HfZr₂TiO₈ in I4̄, no. 82, Bi incorporated on the Hf sublattice, 1 in every 4 substituted; r²SCAN; total spin magnetic moment of the cell 1 μ_B; maximum spin magnetic moment on a single atom 0.140 μ_B
MnBiSbTe₄, Sn incorporated on the Sb sublattice in a sheet, 1 in every 4 substituted; PBEsol; unit cell dimension a 4.207 angstrom; distance between the outermost atomic planes 10.71 angstrom; doped-site bond distance d_avg, averaged over the 6 nearest neighbours 3.086 angstrom; change in the in-plane area per atom -0.824 %
NaKCl₂ in Cmcm, no. 63; rSCAN; theoretical bandgap 3.93 eV
Zn₆Te₅Se in P4̄m2, no. 115; Stillinger-Weber (force field); elastic constant C44 26.71 GPa; highest Γ-point phonon frequency of the simulation cell 303.8 1/cm
SnCSi in P3m1, Sb substituting for Sn (4-fold site), 1 in 8; PBEsol; unit cell dimension a 3.653 angstrom; lattice parameter c 8.932 angstrom; doped-site bond distance d_avg, averaged over the 4 nearest neighbours 2.184 angstrom; volumetric strain based on volume per atom 0.128 %
ZrCoBi in F-43m, (110) surface, 4.4 Å film; r²SCAN; ionisation energy 3.96 eV
In6Te2Se3S in Cm; SevenNet-l3i5+D3(BJ) (machine-learned potential); formation enthalpy -0.43 eV per atom
ScPb2NbO6 in Amm2, N substituting for O (next to 2 Sc), 16.7% N; PBE; theoretical largest energy gap near the Fermi level 1.883 eV; theoretical electronic gap between occupied and empty levels 0.000 eV; vs expt.: undoped ScPb2NbO6 (alloy, Pm-3m): band gap 3.2 eV (optical absorption edge)